r2SCAN+rVV10 run on Sc2GeBr2 (#166) finished: net magnetic moment μ = 0.0 μ_B/atom
r2SCAN+rVV10 run on lanthanum lutetium silicide (LaLuSi) (#139), (0 0 1) facet finished: electron work function = 2.5 eV
PBE run on sodium copper hydride (Na2CuH3) (#189) finished: theoretical density = 2.52 g/cm^3, decomposition energy (negative if stable) = 62 meV atom⁻¹, atomization energy per atom = 2.15 eV atom⁻¹
r²SCAN run on barium plutonium nitride (BaPuN2) (#166) finished: theoretical density = 9.49 g/cm^3, decomposition energy (negative if stable) = 21 meV atom⁻¹, atomization energy per atom = 4.89 eV atom⁻¹, density of states at the Fermi level = 0.06 per eV per atom
r²SCAN run on melilite-type Ca2Al2GeO7 finished: net magnetic moment μ = 0.0 μ_B/atom
r²SCAN run on PrCoSb2 (P4/nmm) (remark: 4f moments left out) finished: maximum local magnetic moment = 1.44 Bohr magnetons, magnetization = 0.00 T, abs((N_↑ − N_↓)/(N_↑ + N_↓)) at E_F = 0.0 %, min(E_non-FM) − E_FM = -15 meV per magnetic atom
r²SCAN run on HeAl8 (#225) finished: net magnetic moment μ = 0.0 μ_B/atom
Our DFT code (PBEsol) run on SiO2: α-quartz with 1 Al, 1 N and 1 H added, and 2 O and 1 Si removed, in charge state +2, structure 0dd2d9 finished: energy relative to the starting structure = -1.74 eV
r²SCAN run on calcium silicide (Ca3Si4) (#71), (1 2 1) facet finished: γ_surf = 0.6 J m-2
r2SCAN+rVV10 run on (0 0 1)-oriented intermetallic SrAuBi surface (#129) finished: γ_surf = 0.4 J m-2
Our DFT code (PBEsol) run on GaN: GaN with 1 C, 1 Mg and 1 H added, and 1 Ga and 1 N removed, in charge state −1, structure 3ad5d5 finished: energy relative to the starting structure = -1.43 eV
r2SCAN+rVV10 run on NaAs4O6Br (P6/mmm) finished: E_f = -1.4 eV atom⁻¹
r²SCAN run on (1 1 1)-oriented α-PbO2-type MgF2 surface finished: γ_surf = 0.8 J m-2
PBE run on cesium nickel silicide (CsNi2Si2) (#139) finished: theoretical density = 4.49 g/cm^3, decomposition energy (negative if stable) = 250 meV atom⁻¹, atomization energy per atom = 4.02 eV atom⁻¹, density of states at the Fermi level = 0.54 per eV per atom
r²SCAN run on magnesium copper antimonide (Mg4Cu3Sb4) (#215) finished: E_f = -0.3 eV atom⁻¹
r2SCAN+rVV10 run on Cs3BrCl2 (#123) finished: E_f = -2.2 eV atom⁻¹
Our DFT code (PBEsol) run on HfO2: polar orthorhombic HfO2 with 1 N added and 3 O removed, in charge state −1, structure 545805 finished: energy relative to the starting structure = -0.77 eV
RPBE run on lanthanum copper silicide (LaCuSi) (#194), (10-12) facet finished: E_a(NH3(g) dissociative adsorption, RPBE) = 0.31 eV, dissociation barrier of adsorbed NH3 (RPBE) = 0.90 eV, RPBE transition-state energy for NH3 dissociation = 0.31 eV, RPBE molecular adsorption energy of NH3 = -0.59 eV, DFT-RPBE energy of side-by-side NH3 dissociation products = -1.16 eV
r²SCAN run on LiZnGa9TeO18 (#143) finished: net magnetic moment μ = 0.0 μ_B/atom
r2SCAN+rVV10 run on sodium protactinium oxide (NaPaO3) (#62), (0 0 1) facet finished: E_vac − E_VBM = 5.0 eV
r2SCAN+rVV10 run on potassium beryllium phosphide (K4BeP2) (#166), (10-14) facet finished: γ_surf = 0.4 J m-2
VASP (HSE06 on PBE+U geometries) run on C in Al12Ga24N36 finished: level position in the gap, E_t − E_VBM = 1.220 eV, hole capture barrier = 0.322 eV, peak temperature in the DLTS spectrum = 574 K, energy of the luminescence band = 2.30 eV
r²SCAN run on TiNb (Pm-3m) finished: E_f = 0.1 eV atom⁻¹
Quantum ESPRESSO (ultrasoft) run on Pt2-capped Co2 on Os finished: work function Φ = 5.88 eV, capping-layer work of separation W_sep = 5.03 J m-2
PBEsol run on Ag/GaP(110) interface with its 2-plane Si interlayer terminated by H on the Ag side finished: log₁₀(midgap DOS) = 13.27 per eV and cm², work of separation W_sep = 0.292 J m-2
an estimate of Eu²⁺'s light (r2SCAN+U ΔSCF and a learned potential's force constants) run on SrHBr (#129) finished: predicted Stokes shift ΔS for Eu²⁺ = 0.80 eV, estimated spectral width of the luminescence band of divalent europium at 300 K = 387 meV
VASP (RPBE) run on Pt3Sn on Pt(111) at 160 °C and +1.8% strain finished: centre of gravity of the d band = -2.02 eV, minimum site-exchange energy with the second layer = 0.21 eV, metal–CO stretching frequency for on-top CO = 491 cm⁻¹, desorption temperature (T_d) = 373 K, surface coverage of adsorbed CO = 0.27 ML
r2SCAN+rVV10 run on cadmium beryllium oxide (CdBeO2) (#33) finished: hole effective mass in the heaviest direction = 6.01 m_e, splitting between the top two valence bands at the VBM = 0.00 eV, smallest vertical gap to the next band up among states near the conduction band edge = 3.17 eV, minimum splitting between the top two valence bands near the VBM = 0.00 eV, energy of the lowest opposite-spin conduction state above the conduction band minimum = 0.00 eV, splitting between the spin-up and spin-down valence band maxima = 0.00 eV
Our DFT code (r2SCAN) run on 10^20.1 cm⁻³ Al-doped 4H-SiC from growth at 2200 °C and anion share 1 (remark: in holes, at the solubility limit) finished: base-10 logarithm of the doping limit per cm³ = 20.65
HSE06+D3 run on h-BN (#194) finished: E_f = -1.4 eV atom⁻¹ [observed: formation enthalpy -254.4 kJ/mol (hexagonal, 298 K)]
a hybrid's calculation of manganese's light (HSE06 ΔSCF on r2SCAN+U's structure, scaled to measurement) run on Sc2TiO5 (C2/m) finished: Mn⁴⁺ ²E emission energy = 1.81 eV
vdW-DF3-opt2 run on Pb2ZnSi2O7 (#113) finished: theoretical density = 6.27 g/cm^3, decomposition energy (negative if stable) = -8 meV atom⁻¹